First-principles data

DFT-PBEsol gives NaBrO3 (P213) an electronic permittivity of 2.86.
DFT-r2SCAN predicts that orthorhombic BaHo₂ZnO₅ (#62) has a static dielectric constant of 18.6. Measurements on it find a static permittivity of 17.2 (ceramic, at 9.8 GHz).
BLYP gives tetragonal La₂O₂Te (#139) a volume of 23.8 Å³ per atom. Measurements on La2O2Te (I4/mmm) find a volume of 22.13 Å³/atom (diffraction).
vdW-DF2 gives alpha-Sn (Fd-3m) (remark: the same as without the splitting, since it has no polar mode) a highest phonon at Γ with LO-TO splitting of 153 cm⁻¹. As measured, Sn (Fd-3m) has a zone-centre LO phonon of 6 THz (α (diamond type)).